PBE predicts that GdMg9 in R-3m has an average volume per atom of 24.1 A^3/atom.

r²SCAN+rVV10 predicts that ReMn2H6 in Fm-3m has a maximum local magnetic moment of 3.95 μB, a magnetisation μ0M of 0.00 T, an absolute value of the spin polarization at EF of 0.0 % and a ferromagnetic stabilization energy relative to the lowest competing magnetic order of -136.1 meV per magnetic atom.

Experimentally, Rb2Te (phase not stated) has a band gap of 3.3 eV. an optimally tuned hybrid with spin-orbit coupling gives antifluorite rubidium telluride in #225 a calculated band gap Eg of 3.81 eV.

In experiments on CuTaN2 (R-3m), the volume is 12.38 Å³/atom (293 K, diffraction). r²SCAN+rVV10 predicts that delafossite copper tantalum nitride has an average volume per atom of 12.3 A^3/atom.

r2SCAN predicts that KAu₂H₇ in #5 has a formation enthalpy of 0.06 eV atom⁻¹.

r2SCAN predicts that Pt₅TlAs in #123 has a ρ of 17.77 g/cm^3, an energy relative to the most stable decomposition products of 15 meV per atom, an energy of cohesion of 4.94 eV atom⁻¹ and a total density of states (TDOS) at EF of 0.17 per eV per atom.

r2SCAN gives LiRh in #221 (remark: the magnetic order is undecided) a net magnetization of 0.18 μ_B/atom.

r2SCAN predicts that MgMn₃Sb₂ in #129 has a maximum local magnetic moment of 4.33 μB, a magnetisation μ0M of 0.28 T, an absolute value of the spin polarization at EF of 62 % and a ferromagnetic stabilization energy relative to the lowest competing magnetic order of -92 meV per magnetic atom.

an optimally tuned hybrid (PBE-based, with a spin-orbit correction) gives Tl3BaCl5 in P4/nmm a calculated difference between the minimum direct gap and the fundamental gap with the optimally tuned hybrid functional of 0.03 eV.

r²SCAN+rVV10 gives CuS2Br6 in P-1 a formation enthalpy of -0.13 eV atom⁻¹.

r2SCAN predicts that Mo₂ZnN in #194 has a bulk modulus K of 232 GPa.

r²SCAN+D4 predicts that Si₄H₁₁Cl₃ in #1 has a formation enthalpy of -0.19 eV atom⁻¹.

r2SCAN gives BaB₂O₃F₂ in #4 a ρ of 4.65 g/cm^3, an energy relative to the most stable decomposition products of -19 meV per atom and an energy of cohesion of 6.29 eV atom⁻¹.

r2SCAN gives KInO2 in I-42d a net magnetization of 0.00 μ_B/atom.

r²SCAN+U+rVV10 gives AlMoCl6 in R-3 a formation enthalpy of -1.53 eV atom⁻¹.

PBE predicts that NaCu3O4 in Pm-3n has a formation enthalpy of -0.75 eV atom⁻¹.